Calculations on BiTeS2 in C2 with r2SCAN+D3(BJ) yield a formation enthalpy of -0.23 eV/atom.
Calculations on monoclinic Ca$_{4}$N$_{4}$SeS in No. 5 with r²SCAN yield a formation enthalpy of -1.25 eV/atom.
With PBEsol, we obtain for rhombohedral intermetallic Ca$_{2}$Co$_{3}$Ag in No. 166 an isotropic aggregate V$_{S}$ of 2.612 km s⁻¹ and a Debye temperature from elastic wave velocities of 342.7 K.
With Hartree-Fock, we obtain for trigonal yttrium indium gallium nitride (Y$_{2}$In$_{3}$Ga$_{3}$N$_{8}$) in No. 156 a theoretical energy gap of 8.25 eV.
Calculations on tetragonal intermetallic HfZrCu$_{2}$ in No. 99 with LAK yield a cell volume per atom of 17.9 Å^3/atom.
Calculations on tetragonal GeSi$_{4}$C$_{5}$ in No. 119 (with the lattice vectors of SnSi$_{4}$C$_{5}$) with r²SCAN yield an average nearest-neighbor distance of 1.937 Å and an average distance from the Ge site to its 4 nearest neighbors of 1.999 Å.
With r²SCAN, we obtain for Cu2SiTeS2 in Cc a mean nearest-neighbour (NN) distance of sulfur for a coordination number of 4 of 2.277 Å and a mean nearest-neighbour (NN) distance of tellurium for a coordination number of 4 of 2.531 Å.
With HSE06, we obtain for tetragonal gadolinium nickel borocarbide (GdNi$_{2}$B$_{2}$C) in No. 139 a net magnetic moment μ of 1.27 Bohr magnetons per atom. In the lab, GdNi2B2C (I4/mmm) shows a saturation moment per atom of 1.2 μB (single crystal, in a saturating field, 1.5 K, extraction magnetometry).